As measured, TiRh (phase not stated) has a band gap of 0 eV (a metal, no gap). Calculations on TiRh in Pmma with optB88-vdW yield a calculated bandgap energy of 0.00 eV.

With PET-OMat-S (machine-learned potential), we obtain for Ti3Co5Al2 in P4/mmm an atomic volume of 12.6 Å^3/atom.

Experiment gives unstrained C4H16B5NO11 (P1) a volume of 9.50 Å³/atom (120 K, diffraction). With r2SCAN+D3(BJ), we obtain for C4H16B5NO11 in P1 (-0.75% biaxial strain in the (001) plane) (remark: doubtful: the cell isn't fully relaxed) an atomic volume of 9.1 Å^3/atom.

Calculations on Ba2ZnO3 in No. 164 with HSE yield a calculated bandgap energy of 3.38 eV.

With HSE, we obtain for Rb2CaSe2O8 in No. 166 (-0.75% isotropic strain within the (0001) plane) a calculated bandgap energy of 6.03 eV.

With r²SCAN, we obtain for Ti4CrMoFe2 in P4/mmm (remark: doubtful: the cells may be in different spin or electronic states, so their differences needn't come from the stated change) a DOS within ~0.2 eV of EF of 0.958 states/eV per atom, an arithmetic mean of the Voigt and Reuss shear moduli of 72.83 GPa, an isotropic Young's modulus in the Voigt–Reuss–Hill (VRH) scheme of 193.5 GPa, an elastic constant C11 of 286.0 GPa, an elastic constant C12 of 163.4 GPa and an elastic constant C13 of 122.7 GPa.

Calculations on HfMo2Se8 in No. 164 with HSE06+D3(BJ) (remark: doubtful: it includes the strain energy of another functional's geometry) yield a formation energy of -0.21 eV per atom.

With rVV10, we obtain for VWS3Se in No. 156 (at 8 gigapascals) a calculated bandgap energy of 0.00 eV.

Calculations on hexagonal InGaO3 with GGA-PBEsol yield a formation energy of -1.79 eV per atom.

Calculations on Ni2In in Pnma with r²SCAN yield a DOS within ~0.4 eV of EF of 0.739 states/eV per atom.

Calculations on carbon dioxide-III (at 2 gigapascals) with HSE06+D3 yield a min. optical phonon freq. at Γ (imag. as negative) of 77.44 cm⁻¹.

With r²SCAN, we obtain for ZnHg2Te3 in No. 36 (keeping the CdHg2Te3 lattice) an average distance from each atom to its closest neighbor of 2.778 Å and a mean distance d_avg of the 4 nearest atoms from the Zn site of 2.719 Å.